With DFT (LDA), we obtain for CdSiN2 in I-42d (at 20 GPa) a volume of 10 Å^3/atom. In the lab, SiO2 (P3221) at ambient pressure shows a volume of 12.54 Å³/atom (diffraction). Calculations on alpha-quartz silica (at 12 GPa) with DFT-r2SCAN yield a volume of 10 Å^3/atom. With DFT (LDA), we obtain for tetragonal ordered Hf$_{0.5}$Ti$_{0.5}$Zn in #99 a volume of 16 Å^3/atom. With BEEF-vdW, we obtain for trigonal Pb$_2$SnSSe$_2$ in #164 (+1% biaxial strain in the (10-10) plane) a volume of 29 Å^3/atom. Calculations on orthorhombic ordered Mg$_{0.75}$Hg$_{0.25}$Te in #65 with SevenNet-l3i5 (machine-learned potential) yield a volume of 28 Å^3/atom. Calculations on tetragonal K$_2$NaLiSe$_2$ in #115 with DFT (LDA) yield a volume of 25 Å^3/atom. With DFT-PBEsol, we obtain for MgTiZnGa in Pmmm a volume of 16 Å^3/atom. With DFT (LDA), we obtain for tetragonal WOI$_4$ in #87 a volume of 28 Å^3/atom.